DFT results

According to DFT (PBE), TiAlNb5Ru7 (space group Amm2) (+1% uniaxial strain along [010]) has a volume of 16 Å³/atom.

According to rVV10, Ge2BiSbTe5 (space group R3m) has a volume of 33 Å³/atom.

At the DFT (PBEsol) level, a 2D sheet of Al2SeS (+3% in-plane biaxial strain) shows a computed E_gap of 1.8 eV.

According to DFT (PBE), NaKTaNbO6 (space group R3) (remark: doubtful: it includes the strain energy of another functional's geometry) has a heat of formation of -2.6 eV atom⁻¹.

At the DFT (PBEsol) level, GeSi3O8 (space group C2/m) (+1.6% biaxial strain in the (001) plane) shows an electron effective mass of 0.40 m0.

At the PET-OMat-S (machine-learned potential) level, Ru5Co3Al8 (space group Pmmm) shows a G_VRH of 100.1 GPa, an aggregate Young's modulus Y (VRH) of 254.2 GPa, a ν (Hill average) of 0.270, a longitudinal wave velocity of the polycrystalline aggregate of 6.631 km s⁻¹, a polycrystalline transverse sound velocity of 3.722 km s⁻¹ and a Debye characteristic temperature from elastic data of 525.8 K.

At the DFT-LDA level, indium(II) telluride (space group P6_3/mmc) shows a volume of 35 Å³/atom. As measured, InTe (Fm-3m) has a volume of 29.22 Å³/atom (diffraction).

At the PET-OMat-S (machine-learned potential) level, GaAl2N2P (space group P2_1) shows a volume of 14 Å³/atom.

At the PET-MAD-S 1.6 (machine-learned potential) level, 10H-carborundum (space group P3m1) (+3.6% uniaxial deformation along [1-100], cell otherwise fixed) shows an energy relative to the unstrained structure of 18.58 meV/atom and a stress along the uniaxial loading direction (positive for tension) of 15.56 GPa.

According to optB88-vdW, a 2D sheet of vanadium(IV) selenide (uniaxial strain of -1% parallel to the shortest primitive vector) (remark: not the ground state; doubtful) has a near-Fermi-level density of states (DOS, window half-width ≈ 0.2 eV) of 0.710 states/eV per atom, a degree of spin polarisation around E_F of -13.77 % and a largest local magnetic moment (spin contribution) of 0.305 μ_B.

According to HSE06 hybrid DFT, ZnY6SiN8 (space group Pm) has a computed E_gap of 2.3 eV.

According to HSE06@PBE, Rb4PdPtC4 (space group C2/m) has a computed lowest direct band-gap energy E_dir of 2.225 eV.

At the HSEsol level, titanium(IV) oxide (space group P3_121) (same cell size and shape as GeO2) shows a computed lowest direct band-gap energy E_dir of 5.296 eV. As measured, unstrained TiO2 (anatase, I41/amd) has a smallest direct gap of 3.5 eV.

According to DFT (PBEsol), TiVSi2 (space group Cmmm) (remark: doubtful: it includes the strain energy of another functional's geometry) has a heat of formation of -0.5 eV atom⁻¹.

According to r2SCAN meta-GGA, NbW2SnSi5 (space group Cm) has a near-Fermi-level density of states (DOS, window half-width ≈ 0.2 eV) of 0.277 states/eV per atom.

At the DFT (PBEsol) level, Sn3Ge5 (space group Pm) shows a volume of 27 Å³/atom.

At the PET-OMat-S (machine-learned potential) level, FeB-type TiSi (space group Pnma) (+1% uniaxial strain along [010]) shows a softest optical mode frequency at q = 0 (negative if unstable) of 167.8 cm^-1.

According to DFT (PBEsol), Cd3ZnS3Se (space group R3m) (+2.4% biaxial (10-10) strain at constant perpendicular cell length) has a softest optical mode frequency at q = 0 (negative if unstable) of 53.82 cm^-1.

According to MACE-MPA-0 (machine-learned potential), CoPd2Ni3 (space group C2) has a volume of 13 Å³/atom.

At the MACE-MPA-0+D3(BJ) (machine-learned potential) level, sphalerite (zinc monosulfide) shows a structural energy difference relative to the P3m1 form of -1.83 meV/atom.

According to DFT-LDA, TaWS8 (space group P422) has a heat of formation of -0.6 eV atom⁻¹.

At the EAM (force field) level, NiAg3 (space group Pm-3m) shows a G_VRH of 40.77 GPa, an aggregate Young's modulus Y (VRH) of 109.7 GPa, an elastic stiffness constant C11 of 148.8 GPa, an elastic stiffness constant C12 of 103.1 GPa, an elastic stiffness constant C44 of 60.04 GPa and a ν (Hill average) of 0.345.

According to DFT-LDA, manganous chloride (space group C2/m) (sheared by +3% between the [010] and [100] axes) (remark: doubtful) has a hole conductivity effective mass (directional harmonic mean) of 1.931 m0.

At the WC level, face-centered cubic gold shows a volume of 17 Å³/atom. When it is measured, the volume is 16.96 Å³/atom (diffraction).